Calculated properties

When CdHgTe8Zn6 (space group Cm) (uniaxial strain ε = -3% along [010]) is calculated with HSE06, the computed lowest direct band-gap energy E_dir is 1.401 eV. We ran HSE06 on Au4Ga4Ni3PdPt4 (space group I4mm) and found that its volume is 15 Å³/atom. When BiF5Ni (space group C2/c) (moments alternating up-down-up-down) is calculated with r²SCAN, the magnetic moment is 0.0 μB/atom. When BaCoP2Rh4 (space group Immm) is calculated with PET-OMat-S (machine-learned potential), the E_form is -0.6 eV per atom. We ran GGA-PBEsol on L10 CoPt (space group P4/mmm) (remark: doubtful) and found that its magnetocrystalline anisotropy energy (MAE, easy axis positive) is 0.678 meV/atom, its magnetocrystalline anisotropy energy density (positive for an easy axis) is 8.409 MJ/m³ and its orbital magnetic moment μ_L of the most magnetic species is 0.089 μB. As measured, it has a magnetic anisotropy constant of 4.9 MJ/m³. When AlFeRu2 (space group Fm-3m) is calculated with MACE-MPA-0 (machine-learned potential) (remark: not the ground state; without LO-TO splitting), the maximum zone-center phonon frequency (no LO-TO splitting) is 295 cm^-1. We ran GGA-PBEsol on Se4VZn2 (space group I-4) and found that its E_form is -0.5 eV per atom. We ran GGA-PBEsol on Au8Mo (space group I4/mmm) and found that its volume is 17 Å³/atom. When KGaS2 (potassium gallium disulfide) (space group I-42d) is calculated with SCAN, the E_form is -1.2 eV per atom. We ran r²SCAN on rock-salt zinc monoxide (space group Fm-3m) ([001] axis strained by +1.5%, remaining dimensions unchanged) and found that its computed band gap E_g is 1.5 eV. In experiments on unstrained ZnO (P63mc), the band gap is 3.2 eV (bulk). When Mo (molybdenum) (uniaxial strain ε = -1.2% along [001]) is calculated with r²SCAN, the volume is 16 Å³/atom. Experiment gives unstrained Mo (Im-3m) a volume of 15.59 Å³/atom (diffraction). When Al2C2NbZr3 (space group P3m1) is calculated with GGA-PBEsol, the volume is 16 Å³/atom. We ran r²SCAN on Ag5F4I (space group I4/m) and found that its optical absorption threshold at 10 per micron is 2.849 eV, its optical reflectance for 589 nm light is 17.71 %, its refractive index at a wavelength of 589 nm is 2.449, its k (589 nm) is 0.091, its refractive index at a wavelength of 193 nm is 1.554 and its k (193 nm) is 0.887. We ran GGA-PBEsol on scheelite-type LuVO4 (space group I41/a) (+3% uniaxial strain along [110]) (remark: doubtful: two programs disagree under PBEsol) and found that its k (193 nm) is 1.065. When CuMn2S4Sn (space group I-42m) (at the lattice parameters of Mn2AgSnS4) is calculated with r²SCAN, the magnetic moment is 0.0 μB/atom. When GaMo3RhV3 (space group R3) is calculated with MGGAC, the electronic density of states near the Fermi level (within about 0.2 eV) is 1.173 states/eV per atom.